Compound & Space group & System & experiment & Functional & Remark & Result \\
\hline
AgGaTe$_{2}$ & I-42d & - & - & r²SCAN+rVV10 & - & electron DOS mass 0.09 mₑ; m*$_{e}$ along the lightest axis 0.09 mₑ; largest principal value of the conduction-band effective mass tensor 0.10 mₑ; vertical energy gap from the conduction band edge to the next band up 1.38 eV; density of states effective mass of holes m$_{dh}$ 0.43 mₑ; m$_{h}$* along the lightest direction 0.26 mₑ \\
Co$_{2}$AsO$_{6}$ & P312 & - & - & r²SCAN & - & V/N 9.2 Å³ per atom \\
BiThN & P4/nmm & wavelength: 1064, thickness: 10 & - & r²SCAN, from the optical spectrum & - & Drude plasma frequency 6.22 eV \\
YSe & R3m & - & - & r²SCAN & - & ΔH$_{f}$ -2.00 eV/atom \\
Li$_{2}$CoTeO$_{6}$ & R-3 & - & - & r²SCAN+U & - & crystallographic density D$_{x}$ 5.30 g/cm³; ΔE vs. competing phases 141 meV per atom \\
HfAs & P63/mmc & - & - & phonons alone in r²SCAN, at 300 K & - & electron MFP at room temperature from r²SCAN 5.4 nm \\
Zn$_{2}$SnTe$_{4}$ & I-4 & - & - & HSE06 & - & calculated minimum direct energy gap 1.24 eV; crystallographic density D$_{x}$ 5.56 g/cm³; ΔE vs. competing phases 18 meV per atom \\
AgTaWO$_{6}$ & Imm2 & - & - & r²SCAN, of the electrons alone & - & refr. index 2.221; optical birefringence 0.077 \\
NbSe$_{2}$Cl$_{2}$ & C2/m & - & - & r²SCAN+rVV10 with independent particles and HSE06's gap & - & high-frequency dielectric constant ε$_{∞}$ in the independent-particle approximation 6.77; spread in the absorption edge across light polarizations 1.14 eV; maximum theoretical power conversion efficiency (PCE) of a solar absorber layer 500 nm thick 19.9 %; absorption coefficient at 589 nm 1.06 per μm \\
Na$_{12}$BeTe$_{3}$F$_{8}$ & I-43m & - & - & r²SCAN, at 300 K with vibrations & - & equilibrium volume at room temperature (r2SCAN + phonons) 17.90 Å³ per atom \\
Sr$_{2}$GeSe$_{4}$ & Ama2 & - & - & at 0 K, r²SCAN+rVV10 & - & maximum r$_{ij}$^S 4.54 pm/V; clamped (n³r)_max 58.8 pm/V; maximum clamped EO figure of merit n³r/ε$_{r}$ (ε$_{r}$ in the field direction) 5.36 pm/V \\
KCO$_{3}$ & P2$_{1}$/c & - & - & HSE06 & - & calculated minimum direct energy gap 6.50 eV \\
AgAlSeS & P3m1 & - & - & DD-r²SCANH with spin-orbit coupling & - & DD-r2SCANH minimum direct gap minus fundamental gap 0.05 eV \\
CsWO$_{3}$(OH) & P2$_{1}$/c & window: 600 1400 & - & GGA-PBEsol & - & dominant Raman peak position (600–1400 cm⁻¹ window) 680 1/cm; Raman scattering efficiency of the strongest peak in the 600–1400 cm⁻¹ range 963.2 10⁻⁹ per cm and steradian; combined scattering efficiency of all Raman peaks from 600 to 1400 cm⁻¹ (longitudinal optical phonons omitted) 1636.3 10⁻⁹ per cm and steradian; integrated intensity of the strongest Raman peak between 600 and 1400 cm⁻¹ relative to the whole spectrum 28 %; maximum phonon frequency ω$_{max}$ at the Gamma point (no NAC) 3342 1/cm \\
orthorhombic SrZrO$_{3}$ & Pnma & - & static permittivity 30 (perovskite, ceramic) & r²SCAN & - & static dielectric constant 35.7 \\
YAu$_{2}$Zn & Fm-3m & - & - & r²SCAN & - & crystallographic density D$_{x}$ 11.68 g/cm³; ΔE vs. competing phases 73 meV per atom; crystal binding energy relative to isolated atoms 3.76 eV/atom; D(E$_{F}$) 0.47 per eV per atom \\
Na2AuAs & Cmcm & - & - & r²SCAN & - & electronic dielectric constant 13.20 \\
CaW$_{2}$O$_{6}$ & P4/mmm & - & - & r²SCAN & - & ΔH$_{f}$ -2.55 eV/atom \\
NbO$_{2}$Cl & P2$_{1}$/m & - & - & r²SCAN+D4 & - & crystallographic density D$_{x}$ 3.60 g/cm³; ΔE vs. competing phases 16 meV per atom \\
Na$_{2}$LiBiSb$_{2}$ & P4/mmm & - & - & r²SCAN & - & ΔH$_{f}$ -0.41 eV/atom \\
CsNi$_{3}$HgSe$_{2}$ & R-3m & - & - & r²SCAN & the magnetic order is undecided & maximum magnetic moment on an individual atom 0.34 μB; saturation magnetisation μ_0M_s 0.06 T; magnitude of the spin polarization at the Fermi level 57 %; energy of the lowest non-ferromagnetic order relative to the ferromagnetic state 0.0 meV per magnetic atom \\
Ta$_{2}$BSe$_{2}$ & R-3m & - & - & r²SCAN+D4 & - & transport spin polarization (negative if minority spins dominate) 0.0 %; root-mean-square Fermi speed ⟨v_F²⟩^(1/2) 6.10 10⁵ m/s; lowest Drude plasma frequency in any crystal direction 1.50 eV; maximum plasma frequency over all directions 4.73 eV; ρλ figure of merit 19.6 10⁻¹⁶ Ω m²; product of bulk resistivity and mean free path along the most favourable axis 13.8 10⁻¹⁶ Ω m² \\
K$_{2}$CoIO$_{6}$ & R3 & - & - & r²SCAN+rVV10 & - & crystallographic density D$_{x}$ 4.38 g/cm³; crystal binding energy relative to isolated atoms 3.73 eV/atom \\
NbNiAl & F-43m & - & - & r²SCAN & - & V/N 15.8 Å³ per atom \\
PbSeO$_{3}$ & P2$_{1}$/m & - & - & r²SCAN, averaged at 300 K & - & average hole effective mass 1.791 mₑ \\
SrPb$_{2}$Sn & P3m1 & - & - & r²SCAN, from the optical spectrum & - & Drude plasma frequency 2.87 eV \\
rutile-type ReO$_{2}$ & - & - & - & r²SCAN & - & magnetic moment per atom 0.00 μB per atom \\
Sc2Se3 & R-3 & - & - & PBEsol, of the electrons alone, at long wavelengths & - & refr. index 3.217; optical birefringence 0.111 \\
Si$_{4}$O$_{7}$F$_{2}$ & P1 & - & - & r²SCAN+rVV10 & - & ΔH$_{f}$ -3.10 eV/atom \\
B2 YZn & Pm-3m & - & formation enthalpy -89.79 kJ/mol (powder, 298 K, zinc vapour pressure by dew point) & GGA-PBE & - & ΔH$_{f}$ -0.37 eV/atom \\
Cs2LiLuCl6 & Fm-3m & - & - & HSE06 & - & V/N 28.9 Å³ per atom \\
HgCdCr$_{2}$O$_{8}$ & C2/m & - & - & r²SCAN+rVV10 & - & crystallographic density D$_{x}$ 5.28 g/cm³; ΔE vs. competing phases 5 meV per atom; crystal binding energy relative to isolated atoms 4.24 eV/atom \\